First-principles data

Ag2 Au1 C6 Li1 Na2 (C2) by BLYP => volume 21 Å³/atom
C (Fd-3m), +1.2% uniaxial strain along [111] by rev-vdW-DF2 => volume 6 Å³/atom; vs experimental value: unstrained C (Fd-3m): volume 5.67 Å³/atom (323 K, diffraction)
antifluorite magnesium methanide by hybrid DFT (HSE06) => volume 13 Å³/atom
Cd2 O4 Zr1 (Imma) by r2SCAN+D3(BJ) => volume 14 Å³/atom
Ti4Mg3 (P6/mmm) by PET-MAD-S 1.6 (machine-learned potential) => volume 19 Å³/atom
Cs2V2TeSSe4 (P1) by rev-vdW-DF2 => volume 31 Å³/atom
KN3 (P4/mmm) by DFT (PBEsol) => volume 17 Å³/atom; vs experimental value: KN3 (I4/mcm): volume 16.62 Å³/atom (diffraction)
Ba1 Cl1 F1 (P4/nmm) by mBEEF => volume 24 Å³/atom; vs experimental value: volume 23.25 Å³/atom (diffraction)